rock-salt CaS (Fm-3m), +1.5% biaxial strain in the (001) plane | PBEsol on HSE06 bands with spin–orbit coupling | directionally averaged electron mobility at 300 K 70.09 cm²/Vs | mean μ_e in the strained plane at 300 K 72.72 cm²/Vs | μ_n (300 K, normal to strain plane) 64.84 cm²/Vs
ordered In0.5Al0.5P (P-4m2) | PBEsol on HSE06 bands with spin–orbit coupling | directionally averaged electron mobility at 300 K 306.7 cm²/Vs | electron mobility (⊥ c, 300 K) 245.2 cm²/Vs | μ_e,∥c (300 K) 429.7 cm²/Vs | mean μ_e in the strained plane at 300 K 337.4 cm²/Vs | μ_n (300 K, normal to strain plane) 245.2 cm²/Vs | isotropically averaged hole mobility (T = 300 K) 183.4 cm²/Vs [experimental value: In0.5Al0.5P (alloy, F-43m): electron mobility = 400 cm²/(V s) (1e+17 carriers per cm³, 300 K, n-type, Se-doped)]
AlSb | PBEsol on HSE06 bands with spin–orbit coupling | directionally averaged electron mobility at 300 K 340.7 cm²/Vs | electron mobility parallel to the applied stress at 300 K 340.7 cm²/Vs | electron mobility μ_e at 300 K averaged over directions normal to the stress axis 340.7 cm²/Vs | isotropically averaged hole mobility (T = 300 K) 465.1 cm²/Vs | hole mobility along the stress direction at 300 K 465.1 cm²/Vs | average hole mobility perpendicular to the stress at 300 K 465.1 cm²/Vs [experimental value: electron mobility = 200 cm²/(V s) (cubic, 300 K), hole mobility = 0.04 m²/(V s) (zincblende, 298 K)]
rutile O2Sn (P42/mnm), -2.4% biaxial strain in the (001) plane | PBEsol on HSE06 bands with spin–orbit coupling | directionally averaged electron mobility at 300 K 312.2 cm²/Vs | mean μ_e in the strained plane at 300 K 267.5 cm²/Vs | μ_n (300 K, normal to strain plane) 401.5 cm²/Vs [experimental value: unstrained O2Sn (P42/mnm): electron mobility = 250 cm²/(V s) (bulk, approximate value)]
zinc-blende InP (F-43m) | PBEsol on HSE06 bands with spin–orbit coupling | directionally averaged electron mobility at 300 K 3666 cm²/Vs | electron mobility parallel to the applied stress at 300 K 3666 cm²/Vs | electron mobility μ_e at 300 K averaged over directions normal to the stress axis 3666 cm²/Vs | isotropically averaged hole mobility (T = 300 K) 169.7 cm²/Vs | hole mobility along the stress direction at 300 K 169.7 cm²/Vs | average hole mobility perpendicular to the stress at 300 K 169.7 cm²/Vs [experimental value: electron mobility = 4600 cm²/(V s) (295 K), hole mobility = 150 cm²/(V s) (cubic, 300 K)]
BGaNP (P3m1), +2.4% biaxial strain in the (0001) plane | PBEsol on HSE06 bands with spin–orbit coupling | directionally averaged electron mobility at 300 K 878.9 cm²/Vs | mean μ_e in the strained plane at 300 K 784.5 cm²/Vs | μ_n (300 K, normal to strain plane) 1068 cm²/Vs | isotropically averaged hole mobility (T = 300 K) 173.7 cm²/Vs | 300 K average hole mobility in the plane of the applied strain 223.7 cm²/Vs | hole mobility μ_h normal to the plane of strain at 300 K 73.71 cm²/Vs
ordered Mg0.5Zn0.5O (P-4m2), +2% biaxial strain in the (100) plane | PBEsol on HSE06 bands with spin–orbit coupling | directionally averaged electron mobility at 300 K 200.4 cm²/Vs | mean μ_e in the strained plane at 300 K 208.5 cm²/Vs | μ_n (300 K, normal to strain plane) 184.0 cm²/Vs
AlH3 (R-3c), at 15 GPa | PBEsol on HSE06 bands with spin–orbit coupling | directionally averaged electron mobility at 300 K 399.1 cm²/Vs | electron mobility (⊥ c, 300 K) 196.1 cm²/Vs | μ_e,∥c (300 K) 805.1 cm²/Vs | isotropically averaged hole mobility (T = 300 K) 192.5 cm²/Vs | basal-plane μ_p at 300 K 197.4 cm²/Vs | c-axis hole mobility at 300 K 182.7 cm²/Vs
B1 SSr | PBEsol on HSE06 bands with spin–orbit coupling | directionally averaged electron mobility at 300 K 55.69 cm²/Vs
InNaO2 (R-3m), +3.6% biaxial strain in the (0001) plane | PBEsol on HSE06 bands with spin–orbit coupling | directionally averaged electron mobility at 300 K 176.1 cm²/Vs | mean μ_e in the strained plane at 300 K 195.8 cm²/Vs | μ_n (300 K, normal to strain plane) 136.7 cm²/Vs
1T-S2Sn, +2% biaxial strain in the (0001) plane | PBEsol on HSE06 bands with spin–orbit coupling | directionally averaged electron mobility at 300 K 69.83 cm²/Vs | mean μ_e in the strained plane at 300 K 73.01 cm²/Vs | μ_n (300 K, normal to strain plane) 63.45 cm²/Vs | isotropically averaged hole mobility (T = 300 K) 24.86 cm²/Vs | 300 K average hole mobility in the plane of the applied strain 7.244 cm²/Vs | hole mobility μ_h normal to the plane of strain at 300 K 60.08 cm²/Vs [experimental value: unstrained S2Sn (P-3m1): electron mobility = 50 cm²/(V s) (single crystal)]
MgGeN2 (P3m1), +1.5% biaxial strain in the (0001) plane | PBEsol on HSE06 bands with spin–orbit coupling (remark: doubtful) | directionally averaged electron mobility at 300 K 495.5 cm²/Vs | mean μ_e in the strained plane at 300 K 545.9 cm²/Vs | μ_n (300 K, normal to strain plane) 394.5 cm²/Vs
RbYS2 (R-3m) | PBEsol on HSE06 bands with spin–orbit coupling | directionally averaged electron mobility at 300 K 34.98 cm²/Vs | electron mobility (⊥ c, 300 K) 38.31 cm²/Vs | μ_e,∥c (300 K) 28.33 cm²/Vs
B3 BeSe, at 10 GPa | PBEsol on HSE06 bands with spin–orbit coupling | directionally averaged electron mobility at 300 K 1019 cm²/Vs | isotropically averaged hole mobility (T = 300 K) 492.6 cm²/Vs
ordered AlAs0.5Sb0.5 (P-4m2), +1.5% biaxial strain in the (001) plane | PBEsol on HSE06 bands with spin–orbit coupling | directionally averaged electron mobility at 300 K 1374 cm²/Vs | mean μ_e in the strained plane at 300 K 1363 cm²/Vs | μ_n (300 K, normal to strain plane) 1395 cm²/Vs | isotropically averaged hole mobility (T = 300 K) 277.1 cm²/Vs | 300 K average hole mobility in the plane of the applied strain 273.0 cm²/Vs
AlAsBN (R3m) | PBEsol on HSE06 bands with spin–orbit coupling | directionally averaged electron mobility at 300 K 391.9 cm²/Vs | electron mobility (⊥ c, 300 K) 369.4 cm²/Vs | μ_e,∥c (300 K) 437.1 cm²/Vs | electron mobility parallel to the applied stress at 300 K 437.1 cm²/Vs | electron mobility μ_e at 300 K averaged over directions normal to the stress axis 369.4 cm²/Vs
O3-NaO2Rh (R-3m), +1% biaxial strain in the (11-20) plane | PBEsol on HSE06 bands with spin–orbit coupling | directionally averaged electron mobility at 300 K 44.11 cm²/Vs | mean μ_e in the strained plane at 300 K 46.93 cm²/Vs | μ_n (300 K, normal to strain plane) 38.49 cm²/Vs
CdTe, +2.4% biaxial strain in the (001) plane | PBEsol on HSE06 bands with spin–orbit coupling | directionally averaged electron mobility at 300 K 1279 cm²/Vs | mean μ_e in the strained plane at 300 K 1273 cm²/Vs | μ_n (300 K, normal to strain plane) 1292 cm²/Vs | isotropically averaged hole mobility (T = 300 K) 145.7 cm²/Vs | 300 K average hole mobility in the plane of the applied strain 118.4 cm²/Vs | hole mobility μ_h normal to the plane of strain at 300 K 200.4 cm²/Vs [experimental value: CdTe (F-43m): electron mobility = 1050 cm²/(V s) (300 K, undoped); unstrained CdTe (F-43m): hole mobility = 100 cm²/(V s) (295 K)]
wurtzite ZnS (P63mc), +1.5% biaxial strain in the (0001) plane | PBEsol on HSE06 bands with spin–orbit coupling | directionally averaged electron mobility at 300 K 431.0 cm²/Vs | mean μ_e in the strained plane at 300 K 431.4 cm²/Vs | μ_n (300 K, normal to strain plane) 430.3 cm²/Vs | isotropically averaged hole mobility (T = 300 K) 42.93 cm²/Vs | 300 K average hole mobility in the plane of the applied strain 34.69 cm²/Vs | hole mobility μ_h normal to the plane of strain at 300 K 59.41 cm²/Vs [experimental value: unstrained ZnS (F-43m): electron mobility = 110 cm²/(V s) (295 K); unstrained ZnS (cubic, F-43m): hole mobility = 0.001 m²/(V s) (298 K)]
cubic BAs (F-43m), +1% biaxial strain in the (001) plane | PBEsol on HSE06 bands with spin–orbit coupling | directionally averaged electron mobility at 300 K 2015 cm²/Vs | mean μ_e in the strained plane at 300 K 2799 cm²/Vs | μ_n (300 K, normal to strain plane) 446.9 cm²/Vs | isotropically averaged hole mobility (T = 300 K) 4969 cm²/Vs | 300 K average hole mobility in the plane of the applied strain 5145 cm²/Vs | hole mobility μ_h normal to the plane of strain at 300 K 4618 cm²/Vs
B1 SeSr, -1.6% uniaxial strain along [110] | PBEsol on HSE06 bands with spin–orbit coupling | directionally averaged electron mobility at 300 K 55.21 cm²/Vs | electron mobility parallel to the applied stress at 300 K 55.32 cm²/Vs | electron mobility μ_e at 300 K averaged over directions normal to the stress axis 55.15 cm²/Vs
zinc-blende ZnSe (F-43m), +2.25% biaxial strain in the (001) plane | PBEsol on HSE06 bands with spin–orbit coupling | directionally averaged electron mobility at 300 K 757.9 cm²/Vs | mean μ_e in the strained plane at 300 K 757.2 cm²/Vs | μ_n (300 K, normal to strain plane) 759.2 cm²/Vs | isotropically averaged hole mobility (T = 300 K) 103.4 cm²/Vs | 300 K average hole mobility in the plane of the applied strain 84.32 cm²/Vs | hole mobility μ_h normal to the plane of strain at 300 K 141.4 cm²/Vs [experimental value: unstrained ZnSe (F-43m): electron mobility = 540 cm²/(V s) (300 K, drift mobility, purest material); unstrained ZnSe (zincblende, F-43m): hole mobility = 28 cm²/(V s) (300 K, intrinsic)]
B3 OZn, -1.5% uniaxial strain along [111] | PBEsol on HSE06 bands with spin–orbit coupling | directionally averaged electron mobility at 300 K 305.3 cm²/Vs | electron mobility parallel to the applied stress at 300 K 292.9 cm²/Vs | electron mobility μ_e at 300 K averaged over directions normal to the stress axis 311.4 cm²/Vs [experimental value: OZn (P63mc): electron mobility = 190 cm²/(V s) (single crystal, 9e+16 carriers per cm³, 298 K, Hall mobility, n-type, van der Pauw)]
GaBP2 (R3m) | PBEsol on HSE06 bands with spin–orbit coupling | directionally averaged electron mobility at 300 K 486.4 cm²/Vs | electron mobility (⊥ c, 300 K) 451.3 cm²/Vs | μ_e,∥c (300 K) 556.5 cm²/Vs | electron mobility parallel to the applied stress at 300 K 451.3 cm²/Vs | electron mobility μ_e at 300 K averaged over directions normal to the stress axis 503.9 cm²/Vs | isotropically averaged hole mobility (T = 300 K) 566.7 cm²/Vs
beta-CdH2O2, -1% biaxial strain in the (0001) plane | PBEsol on HSE06 bands with spin–orbit coupling | directionally averaged electron mobility at 300 K 121.7 cm²/Vs | mean μ_e in the strained plane at 300 K 137.6 cm²/Vs | μ_n (300 K, normal to strain plane) 89.81 cm²/Vs
GaN | PBEsol on HSE06 bands with spin–orbit coupling | directionally averaged electron mobility at 300 K 1589 cm²/Vs | electron mobility (⊥ c, 300 K) 1645 cm²/Vs | μ_e,∥c (300 K) 1476 cm²/Vs | isotropically averaged hole mobility (T = 300 K) 59.60 cm²/Vs | basal-plane μ_p at 300 K 64.73 cm²/Vs | c-axis hole mobility at 300 K 49.34 cm²/Vs [experimental value: electron mobility = 1000 cm²/(V s) (bulk), electron mobility = 1250 cm²/(V s) (wurtzite, 298 K), electron mobility = 900 cm²/(V s) (hexagonal, 298 K), hole mobility = 10 cm²/(V s), hole mobility = 31 cm²/(V s) (295 K, Hall mobility), hole mobility = 30 cm²/(V s) (wurtzite)]
antifluorite Na2Se, -1% biaxial strain in the (110) plane | PBEsol on HSE06 bands with spin–orbit coupling | directionally averaged electron mobility at 300 K 104.3 cm²/Vs | mean μ_e in the strained plane at 300 K 104.5 cm²/Vs | μ_n (300 K, normal to strain plane) 104.0 cm²/Vs
2H-CSi (P63mc), +1.5% biaxial strain in the (10-10) plane | PBEsol on HSE06 bands with spin–orbit coupling | directionally averaged electron mobility at 300 K 1549 cm²/Vs | mean μ_e in the strained plane at 300 K 1699 cm²/Vs | μ_n (300 K, normal to strain plane) 1248 cm²/Vs | isotropically averaged hole mobility (T = 300 K) 337.4 cm²/Vs | 300 K average hole mobility in the plane of the applied strain 174.2 cm²/Vs | hole mobility μ_h normal to the plane of strain at 300 K 663.9 cm²/Vs [experimental value: unstrained CSi (4H, P63mc): electron mobility = 1000 cm²/(V s) (bulk mobility); unstrained CSi (phase not stated): hole mobility = 40 cm²/(V s) (300 K, drift mobility, purest material)]